First-principles data

compound; symmetry; case; method; remark; result; experiment
RuCu4Al10; I4/mmm; Cd substituting for Al (site 1 of 3), 1 in 20; PBEsol; -; N(E) within ~0.4 eV of E_F 0.372 states/eV per atom; -
Ag₃AsS₄; #121; -; LDA; doubtful: it includes the strain energy of another functional's geometry; ΔH_f -0.06 eV/atom; -
Mg2La8Ag4ZnCu; P2/m; -; r2SCAN; -; "average distance d_avg from Zn to the 8 nearest atoms 3.246 angstrom; average distance d_avg from Cu to the 8 nearest atoms 3.143 angstrom"; -
In₂ZnLa₃(11-20) surface; #164; 8.1-Å-thick slab; r2SCAN; -; N(E) within ~0.2 eV of E_F 1.022 states/eV per atom; -
VO₂; #2; -; HSE06; doubtful; calculated band gap E_g 1.74 eV; band gap 0.6 eV (infrared micro-reflectance and micro-ellipsometry)
OsRbCsO₄(100) surface; #82; 13.2-Å-thick slab; HSE06; -; calculated band gap E_g 2.40 eV; -
Al₃PtCo₂; -; thin (110)-oriented layer, thickness: approx. 8 Å, indexing: ordered cell; HISS; -; "N(E) within ~0.2 eV of E_F 0.292 states/eV per atom; spin polarization around the Fermi energy -1.25 %; largest single-site spin moment (m_max) 1.739 μ_B"; -
MoNbSeTe₃; #156; Sb_Nb defect, site fraction 1/4; rVV10; -; "N(E) within ~0.4 eV of E_F 0.395 states/eV per atom; net μ_spin per cell 0.000 μ_B; largest single-site spin moment (m_max) 0.000 μ_B"; -
AgYNa₂I₆; #146; -; HSE06; -; "calculated largest E_g near the Fermi energy 4.138 eV; calculated gap between the highest occupied and lowest unoccupied levels 4.138 eV"; -
In₃Pt₁₂Mn; #123; Al_In defect (site 1 of 2), site fraction 1/6; PET-OMat-S (machine-learned potential); -; substitution energy -1.22 eV; -
AlIn₂Sc₅N₈; #10; neutral Hᵢ defect, 32-atom supercell; r2SCAN; -; maximum host-atom displacement 0.248 angstrom; -
CoAu2Cu3Sn6; P3m1; neutral Au vacancy (next to 1 Co, 1 Cu and 6 Sn), 36-atom cell; r²SCAN+SOC; -; N(E) within ~0.4 eV of E_F 0.431 states/eV per atom; -
Ni₃Fe₂Mn; #123; -; PBEsol; -; V/N 10.6 Å3/atom; -
alpha-NaVO3; C2/c; -; SOGGA; doubtful: it includes the strain energy of another functional's geometry; ΔH_f -2.28 eV/atom; formation enthalpy -1147.7 kJ/mol (298 K)
Be₂Ge₂PAs₃; #5; -; SevenNet-0 (machine-learned potential); -; compression modulus 66 GPa; -
SrPS₃; #14; Sn_P defect, doped with 12.5% tin; AM05; -; "calculated largest E_g near the Fermi energy 2.560 eV; calculated gap between the highest occupied and lowest unoccupied levels 0.186 eV"; -